First-principles data

GGA-PBEsol predicts that YPa$_{3}$N$_{4}$ in #129 has a bulk modulus K of 222 GPa.

r2SCAN meta-GGA gives TaW$_{4}$Bi in #129 a magnetic moment per atom of 0.00 Bohr magnetons per atom.

r2SCANh predicts that SrZnO$_{2}$ in #62 has a calculated direct band gap of 3.67 eV, a calculated band gap with SOC of 3.67 eV, a density of 5.62 g cm⁻³ and an energy relative to competing phases of -13 meV atom⁻¹. In the lab, SrZnO2 (Pnma) shows a band gap of 3.95 eV (nanostructure, optical absorption edge).

GW (G0W0 from r2SCAN) predicts that Si$_{33}$C$_{31}$ in #6 (start: r²SCAN) has a calculated band-gap energy of 2.37 eV.

r2SCAN meta-GGA predicts that WMoO6 in P21/c has a density of 5.85 g cm⁻³, an energy relative to competing phases of 3 meV atom⁻¹ and a cohesion energy of 6.02 eV atom⁻¹.

r2SCAN+rVV10 gives RhPdBi$_{2}$ in #164 a calculated band-gap energy of 0.00 eV.

HSE06 hybrid DFT gives YSiTe3 in R-3 a calculated direct band gap of 1.83 eV and a calculated band gap with SOC of 1.33 eV.

r2SCAN meta-GGA gives NiPd3Hg4 in P4/mmm a magnetic moment per atom of 0.00 Bohr magnetons per atom.

HSE06 hybrid DFT predicts that ZnSeO$_{3}$ in #62 has an average volume per atom of 11.6 A^3/atom. In the lab, ZnSeO3 (Pbca) shows a volume of 13.40 Å³/atom (diffraction).

r2SCAN+rVV10 gives Na$_{2}$SeS$_{4}$ in #14 a bulk modulus K of 18 GPa.

r2SCAN meta-GGA gives Ca4Bi2O in I-42d a calculated band-gap energy of 0.85 eV.

r2SCAN meta-GGA gives Ni$_{15}$Zn$_{12}$Al$_{2}$As$_{2}$ in #166 an energy relative to competing phases of 34 meV atom⁻¹ and a DOS at the Fermi level of 0.44 per eV per atom.

r2SCAN meta-GGA gives Cs2Ba4CuZn4Ge4Si25 in I-4 a density of 4.09 g cm⁻³, an energy relative to competing phases of 29 meV atom⁻¹, a cohesion energy of 3.98 eV atom⁻¹ and a DOS at the Fermi level of 0.28 per eV per atom.

r2SCAN meta-GGA predicts that a CaCu$_{2}$Si$_{2}$(102) slab in #139 has a surface energy σ of 1.26 J/m^2.

r2SCAN meta-GGA gives Cd$_{6}$Zr$_{7}$Tc(BO$_{3}$)$_{14}$ in #148 an E$_{form}$ of -2.67 eV atom⁻¹.

HSEsol gives In$_{32}$Sn$_{7}$TeS$_{32}$ in #146 an E$_{form}$ of -0.58 eV atom⁻¹.

r2SCAN meta-GGA predicts that a Sc$_{2}$TiO$_{5}$(110) slab in #36 has an E$_{vac}$ − E$_{CBM}$ (semilocal DFT) of 2.98 eV and a semilocal ionisation potential IP = E$_{vac}$ − E$_{V}$ of 6.70 eV.

r2SCAN meta-GGA gives InAlO$_{3}$ in #194 an average volume per atom of 10.9 A^3/atom.

r2SCAN+rVV10, against HSE06's band edges gives the H interstitial in AgCdAlTe$_{3}$ in #8 a donor ionization energy of 0.91 eV, an acceptor level above the VBM of 0.41 eV, a deepest defect level measured from the nearest band edge of 0.41 eV and a formation energy of interstitial H⁺ with the Fermi level at the valence band maximum of 1.20 eV.

r2SCAN+D4 predicts that beta-V$_{2}$O$_{5}$ has a density of 3.82 g cm⁻³ and an energy relative to competing phases of 24 meV atom⁻¹. Experimentally, V2O5 (orthorhombic, Pmmn) has a density of 3.36 g/cm³.

r2SCAN+rVV10 predicts that LiMoO$_{2}$(AsO$_{4}$) in #33 has an average volume per atom of 13.5 A^3/atom. When it is measured, the volume is 11.39 Å³/atom (diffraction).

r2SCAN meta-GGA predicts that Ag2CdSiS4 in Pmn21 has a shear modulus μ of 16 GPa and a Young modulus of 45 GPa.

r2SCAN+rVV10 predicts that CsHf$_{4}$Ti$_{2}$Si$_{10}$Te$_{2}$ in #115 has a calculated band-gap energy of 0.00 eV.

r2SCAN+rVV10 gives Na$_{3}$GeTe$_{3}$ in #14 a magnetic moment per atom of 0.00 Bohr magnetons per atom.